First-principles data

DFT (r2SCAN) gives ZnAu₃Sc₄ (space group P4/mmm) a mean atomic volume of 19.2 A^3/atom.
DFT (r2SCAN) gives NbFeF₆ (space group Fm-3m) (at 3 GPa) a mean atomic volume of 15.5 A^3/atom. Measurements on NbFeF6 (R-3) at ambient pressure find a volume of 14.92 Å³/atom (diffraction).
r²SCAN+D3(BJ) gives S (space group I4/mmm) a mean atomic volume of 22.3 A^3/atom. As measured, S (Fddd) has a volume of 25.32 Å³/atom (diffraction).
vdW-DF3-opt2 predicts that HfMn2P2 (space group I4/mmm) has a mean atomic volume of 13.0 A^3/atom.
N12 gives In₆PAs₂Sb₃ (space group Cm) a mean atomic volume of 30.8 A^3/atom.
SCAN+rVV10 predicts that Co3Ni (space group P63/mmc) has a mean atomic volume of 10.4 A^3/atom.
DFT (r2SCAN) predicts that Cu₄P₂O₉ (space group Pnma) has a mean atomic volume of 11.4 A^3/atom. As measured, Cu4P2O9 (P-1) has a volume of 11.25 Å³/atom (diffraction).
hybrid DFT (HSE06) predicts that Bi₃O₄Cl (space group P4/mmm) has a mean atomic volume of 17.5 A^3/atom. In experiments on Bi3O4Cl (C2/c), the volume is 18.66 Å³/atom (293 K, diffraction).
GAM predicts that GaHgSe₂ (space group I4/mcm) (at 6 GPa) has a mean atomic volume of 23.8 A^3/atom.
rigid-ion Morse (force field) predicts that ordered Sn₀.₂₅Si₀.₇₅O₂ (space group Immm) (-1.5% uniaxial strain along [100]) has a mean atomic volume of 9.2 A^3/atom.
MACE-MPA-0 (machine-learned potential) gives PtLi₃NaO₄ (space group P1) (Cm order with 54% unlike pairs) a mean atomic volume of 11.6 A^3/atom.
DFT (r2SCAN) predicts that Ru2CoNiAl4 (space group P4/mmm) has a mean atomic volume of 12.5 A^3/atom.